- YbSi (space group Cmcm), biaxially strained by +1% in the (100) plane: PET-OMat-S (machine-learned potential) energy relative to the unstrained cell 2.325 meV/atom, mean in-plane stress, positive in tension 1.765 GPa
- LaCeNiO4 (space group I4mm), biaxially strained by +1.5% in the (001) plane: PET-OMat-S (machine-learned potential) (remark: doubtful: it relaxed to a cell whose proportions differ from the given one's by over 8%) volume 13.8 Å³/atom
- ZrSnSe2Te2 (space group P-6m2), at a pressure of 3 GPa: PBEsol density of states within about 0.2 eV of the Fermi level 0.444 states/eV per atom
- CoNi2Sn6 (space group I4/mmm): SevenNet-0 (machine-learned potential) elastic constant C44 15.84 GPa
- LaGa2 (space group Imma): PBEsol density of states within about 0.2 eV of the Fermi level 0.601 states/eV per atom
- PbSiGe2 (space group P-4m2), biaxially strained by +1% in the (001) plane: r2SCAN strain normal to the (001) plane -0.857 %
- TlCdI3 (space group Cmcm): PET-MAD-S 1.6 (machine-learned potential) bulk modulus 20 GPa
- Sc2AlY3N6 (space group P2/m): PBEsol formation energy -1.73 eV/atom
- Ba2MnMoO6 (space group Fm-3m), biaxially strained by +1.5% in the (001) plane: HSE06 magnetic moment 0.50 μB/atom
- double perovskite Cs2AgInBr6 (space group Fm-3m): HSE06 theoretical band gap 1.33 eV [experiment: optical gap = 2.36 eV (powder, diffuse reflectance)]
- MoSTe (space group R3m), +2% uniaxial strain along [1-100]: r2SCAN+D3(BJ) (remark: without LO-TO splitting) highest zone-center phonon 416 cm-1
- tetragonal GeO2: r2SCAN (remark: doubtful: it includes the strain energy of another functional's geometry) energy relative to the P6222 structure -194.8 meV/atom
- CsCl-type TiRu, -2.4% [110] uniaxial strain: r2SCAN density of states within about 0.2 eV of the Fermi level 0.224 states/eV per atom, mean Fermi velocity 7.520 10⁵ m/s, energy relative to the unstrained cell 7.517 meV/atom, uniaxial stress, positive in tension -6.600 GPa
- B2NP (space group P-6m2), at 2 GPa: PBE+D3(BJ) lowest optical phonon at the zone centre (negative if imaginary) -264.5 cm⁻¹
- ordered Ge0.5Si0.5O2 (space group C2), +4.5% [001] uniaxial strain, lateral dimensions fixed: GLLB-SC electron effective mass 0.70 m_e
- ReVS2Se2 (space group P3m1): PBE+D3(BJ) volume 17.4 Å³/atom
- NbSTe (space group F-43m): PBE volume 25.2 Å³/atom
- Tl2VF5 (space group Cmcm): PBE+U lattice constant a 9.362 Å, lattice constant b 8.862 Å, lattice constant c 8.023 Å
- fluorite-type SrCl2: SevenNet-0 (machine-learned potential) formation energy -2.58 eV/atom [experiment: formation enthalpy = -2.864 eV/atom (cubic, 298 K)]
- HfWN2 (space group P-6m2), +3.38% shear deformation between [0001] and [11-20]: LDA theoretical band gap 0.00 eV
- ordered Sc0.8Ga0.2N (space group C2/m), biaxially strained by +2% in the (100) plane: PBE theoretical band gap 0.38 eV
- Au4PbSiP4 (space group Amm2): PBE formation energy -0.02 eV/atom
- Pt5PdGe2Si (space group Amm2), +3% uniaxial strain along [010]: PET-OMat-S (machine-learned potential) energy relative to the unstrained cell 4.581 meV/atom, uniaxial stress, positive in tension 3.131 GPa
- KTaO3 (space group Pm-3m): PBE theoretical band gap 2.11 eV [experiment: band gap = 3.5 eV (perovskite)]